[r2SCAN meta-GGA] CsSiS3 (P-1), +1.5% uniaxial strain along [100]: lattice constant a = 6.306 Å, lattice constant b = 7.015 Å, lattice constant c = 7.751 Å, density = 2.995 g/cm³, mean distance to the nearest neighbour = 2.423 Å, shortest distance from S to its first shell of neighbours = 2.145 Å
[DFT (PBEsol)] AuCuInGaTe4 (I-4): lattice constant a = 6.196 Å, lattice constant c = 12.30 Å, density = 6.722 g/cm³, mean distance to the nearest neighbour = 2.612 Å, mean distance from Te to its 4 nearest neighbours = 2.680 Å
[r2SCAN meta-GGA] SnNiSc (F-43m): lattice constant a = 6.138 Å, density = 6.385 g/cm³, mean distance to the nearest neighbour = 2.658 Å
[r2SCAN meta-GGA] Al₂CoY (Cmcm), uniaxial strain ∥ [100]: +1%: lattice constant a = 4.043 Å, lattice constant b = 10.12 Å, lattice constant c = 6.923 Å, density = 4.732 g/cm³, mean distance to the nearest neighbour = 2.528 Å, shortest distance from Al to its first shell of neighbours = 2.450 Å
[r2SCAN meta-GGA] SnPb₄S₅ (I4/mmm): lattice constant a = 4.203 Å, lattice constant c = 29.72 Å, density = 7.006 g/cm³, mean distance to the nearest neighbour = 2.939 Å
[r2SCAN meta-GGA] Sn₃Ga₃Au₂CuZr₃ (P-1): lattice constant a = 5.835 Å, lattice constant b = 6.016 Å, lattice constant c = 7.308 Å, density = 9.537 g/cm³, mean distance to the nearest neighbour = 2.872 Å, shortest distance from Au to its first shell of neighbours = 2.900 Å
[r2SCAN meta-GGA] cubic TiS2 (Fd-3m): lattice constant a = 9.809 Å, density = 3.152 g/cm³, mean distance to the nearest neighbour = 2.428 Å, mean distance from Ti to its 6 nearest neighbours = 2.428 Å [measured: TiS2 (hexagonal, P-3m1): density = 3.22 g/cm³]
[r2SCAN meta-GGA] GaAuNi₂ (P4/mmm): lattice constant a = 3.804 Å, lattice constant c = 3.571 Å, density = 12.34 g/cm³, mean distance to the nearest neighbour = 2.609 Å
[r2SCAN meta-GGA] Au8SF6 (R-3): lattice constant a = 9.253 Å, density = 11.74 g/cm³
[r2SCAN meta-GGA] Pb₇S₂Se₂Te₃ (C2/m): lattice constant a = 19.46 Å, lattice constant b = 4.422 Å, lattice constant c = 10.83 Å, density = 7.890 g/cm³, mean distance to the nearest neighbour = 3.054 Å, β of the conventional cell = 111.8 °
[r2SCAN meta-GGA] InAuSc₂ (P4/mmm): lattice constant a = 3.370 Å, lattice constant c = 7.365 Å, density = 7.975 g/cm³, mean distance to the nearest neighbour = 2.969 Å, shortest distance from Sc to its first shell of neighbours = 2.925 Å, longest distance from Sc to its first shell of neighbours = 3.392 Å
[r2SCAN meta-GGA] Ge₂SiN₄ (R3m): lattice constant a = 5.699 Å, lattice constant c = 13.94 Å, density = 5.828 g/cm³, mean distance to the nearest neighbour = 1.863 Å
[r2SCAN meta-GGA] WRu2Ni (P4/mmm), +1% uniaxial strain along [001]: lattice constant a = 3.806 Å, lattice constant c = 3.680 Å, density = 13.85 g/cm³, mean distance to the nearest neighbour = 2.647 Å, shortest distance from Ru to its first shell of neighbours = 2.647 Å, longest distance from Ru to its first shell of neighbours = 2.691 Å
[r2SCAN meta-GGA] Al₅P₃Sb₂ (R3m): lattice constant a = 4.064 Å, lattice constant c = 50.05 Å, density = 3.280 g/cm³, mean distance to the nearest neighbour = 2.443 Å
[r2SCAN meta-GGA] Al₂AsSb (R3m): lattice constant a = 4.192 Å, lattice constant c = 20.59 Å, density = 3.983 g/cm³, mean distance to the nearest neighbour = 2.519 Å, shortest distance from As to its first shell of neighbours = 2.464 Å, longest distance from As to its first shell of neighbours = 2.532 Å
[r2SCAN meta-GGA] SnSi₃ (Cmcm): lattice constant a = 8.153 Å, lattice constant b = 11.52 Å, lattice constant c = 3.987 Å, density = 3.600 g/cm³, mean distance to the nearest neighbour = 2.440 Å, shortest distance from Sn to its first shell of neighbours = 2.521 Å
[r2SCAN meta-GGA] Sr₃SeTe₂ (Immm): lattice constant a = 4.626 Å, lattice constant b = 6.584 Å, lattice constant c = 13.94 Å, density = 4.668 g/cm³, mean distance to the nearest neighbour = 3.236 Å, mean distance from Sr to its 6 nearest neighbours = 3.285 Å
[DFT (PBEsol)] SnPbSeTe (R3m): lattice constant a = 4.380 Å, lattice constant c = 21.44 Å, density = 7.447 g/cm³, mean distance to the nearest neighbour = 3.046 Å
[r2SCAN meta-GGA] Cu₂ThK₂S₄ (C2/m), biaxial ε_∥ = +1%, (100) plane: lattice constant a = 14.51 Å, lattice constant b = 4.053 Å, lattice constant c = 7.694 Å, density = 4.439 g/cm³, mean distance to the nearest neighbour = 2.592 Å, shortest distance from K to its first shell of neighbours = 3.189 Å [measured: Cu2ThK2S4 (C2/m): a = 14.522, b = 4.026, c = 7.566 Å (on the paper's own axes)]
[r2SCAN meta-GGA] NaS (P-6m2): lattice constant a = 4.420 Å, lattice constant c = 5.295 Å, density = 2.041 g/cm³, mean distance to the nearest neighbour = 2.517 Å [measured: NaS (α, Na2O2 type, P-62m): density = 2.01 g/cm³]
[HSE06 hybrid DFT] Ag2Cu2TiTe4 (I-42m), -1.5% biaxial strain in the (001) plane: lattice constant a = 6.024 Å, lattice constant c = 13.24 Å, density = 6.227 g/cm³, mean distance to the nearest neighbour = 2.631 Å, shortest distance from Ti to its first shell of neighbours = 2.634 Å, longest distance from Ti to its first shell of neighbours = 2.634 Å
[r2SCAN meta-GGA] AlGaInYN₄ (Pm): lattice constant a = 4.525 Å, lattice constant b = 3.375 Å, lattice constant c = 7.070 Å, density = 5.481 g/cm³, mean distance to the nearest neighbour = 1.986 Å, β of the conventional cell = 90.06 °
[DFT (PBEsol)] AlGaIn₃As₅ (Cm): lattice constant a = 21.71 Å, lattice constant b = 4.181 Å, lattice constant c = 5.919 Å, density = 5.240 g/cm³, mean distance to the nearest neighbour = 2.509 Å, β of the conventional cell = 105.8 °
[r2SCAN meta-GGA] Mg₂C₃ (Pnnm): lattice constant a = 5.263 Å, lattice constant b = 6.402 Å, lattice constant c = 3.718 Å, density = 2.244 g/cm³, mean distance to the nearest neighbour = 1.671 Å, shortest distance from C to its first shell of neighbours = 1.323 Å [measured: a = 5.279 Å (powder X-ray diffraction, on the paper's own axes), density = 2.21 g/cm³ (X-ray density)]